Simulation summary

HSE06 run on AlNi5 intermetallic [Cmmm] finished: net moment = 0.50 μB per atom
HSE06 run on CsGdO2 (cesium gadolinium oxide) [P63/mmc], +4.5% biaxial strain in the (0001) plane finished: net moment = 1.75 μB per atom
r²SCAN run on Co3PO7 [R3m] (remark: not the ground state) finished: net moment = 0.96 μB per atom
r²SCAN+D3(BJ) run on VSe2 [R-3m], on the lattice of SnSe2 finished: net moment = 0.37 μB per atom
PBEsol run on Ti4MoSe8 [C2/m] finished: net moment = 0.10 μB per atom
rVV10 run on FeNb2TeS5 [Cm] finished: net moment = 0.24 μB per atom
TPSSh run on CaMnCl6 (calcium manganese chloride) [R-3] finished: net moment = 0.38 μB per atom
OFR2 run on Ru2IrCo3Ni2 intermetallic [Pmmm], +0.75% biaxial strain in the (001) plane finished: net moment = 0.79 μB per atom
PBEsol run on GdCuSi [P63/mmc], -3% biaxial strain in the (10-10) plane finished: net moment = 2.35 μB per atom [measured: unstrained GdCuSi (AlB2 type, P6/mmm): saturation moment per atom 2.3 μB]
HSE12s run on hexagonal triuranium octaoxide finished: net moment = 0.18 μB per atom
LAK run on PbMn2F6 (lead manganese fluoride) [P-31m], spins alternating (0001) planes finished: net moment = 0.00 μB per atom
HISS run on UAsTe [P4/nmm], +4.5% biaxial strain in the (001) plane (remark: doubtful: the run may have ended in a false, metastable or unconverged electronic or spin state) finished: net moment = 0.72 μB per atom [measured: unstrained UAsTe (I4/mmm): saturation moment per atom 0.43 μB (magnetization)]
PBEsol run on U2Pd2Sn intermetallic [P4/mbm] finished: net moment = 0.86 μB per atom
HSE12s run on Fe3Co2PdNi6 intermetallic [Pmm2] (remark: doubtful: the cell isn't fully relaxed) finished: net moment = 1.72 μB per atom
WC run on Lu3FeO6 [Cmc21] finished: net moment = 0.50 μB per atom
HSE06 run on VSn3Se5Te3 [P3m1] finished: net moment = 0.14 μB per atom
LDA run on FePd4 intermetallic [I4/m], spins parallel finished: net moment = 0.88 μB per atom
PBEsol run on cubic perovskite strontium ferrate(IV), spins 120° spiral finished: net moment = 0.00 μB per atom [measured: SrFeO3 (Pm-3m): saturation moment per atom 0.7 μB (in a saturating field, 4 K, pulsed-field magnetization along [111])]
optB88-vdW+U run on PbCrF6 [R-3m] finished: net moment = 0.25 μB per atom
PBEsol run on NaCoRhF6 (sodium cobalt rhodium fluoride) [P312], on the lattice of AgCoRhF6 finished: net moment = 0.33 μB per atom
LDA run on CuAgIrBr6 [R3], +2.4% biaxial strain in the (0001) plane, other dimensions held (remark: doubtful: the smearing may have much effect on the result) finished: net moment = 0.07 μB per atom
r²SCAN run on MnPtFe4 [Cmmm] finished: net moment = 2.55 μB per atom
HSE06 run on BaFeSbO6 [P312], spins ferromagnetic finished: net moment = 0.33 μB per atom
mBEEF run on RhCo3Ni2Ga6 [I4/mmm], on the lattice of RhCo3Ni2Al6 (remark: doubtful) finished: net moment = 0.29 μB per atom